First-principles data

Formula, Space group, Case, Method, Result, measured
Ga₅AlP₄Sb₂, "Pmm2, #25", (001) in-plane biaxial strain of +0.75%, r2SCAN meta-GGA, E(ε) − E(0) 0.991 meV atom⁻¹; average in-plane stress (tensile positive) 0.916 GPa, -
AlClI₂, "P1, #1", -, rVV10, calculated energy band gap 2.0 eV, -
CuBS₂, "P2₁, #4", -, HSE06 hybrid DFT, calculated smallest direct gap 1.862 eV, "CuBS2 (I-42d): optical gap = 3.61 eV (at an unstated temperature, by diffuse reflectance, on a powder)"
fluorite-type NiSi₂, -, (111) in-plane biaxial strain of +3.6%, r2SCAN meta-GGA, a-axis length 5.476 Å; ρ 4.657 g cm⁻³; mean nearest-neighbour (NN) spacing 2.321 Å; minimum first-shell coordination distance d_min of Si 2.321 Å; maximum distance from Si to its first-shell neighbors 2.388 Å; out-of-plane strain normal to (111) -2.193 %, "unstrained NiSi2 (Fm-3m): density = 4.83 g/cm³; unstrained NiSi2 (cubic, Fm-3m): a = 5.416 Å"